In the lab, InAs (F-43m) shows a volume of 27.79 Å³/atom (diffraction) and a formation enthalpy of -57.7 kJ/mol (ZnS type, 298 K). zinc-blende indium arsenide (F-43m) (compare: elements) was studied in DFT (PBEsol), where its volume V from the PBE functional revised for solids (PBEsol) equals 28.19 Å³/atom and its PBEsol formation energy equals -0.199 eV atom⁻¹.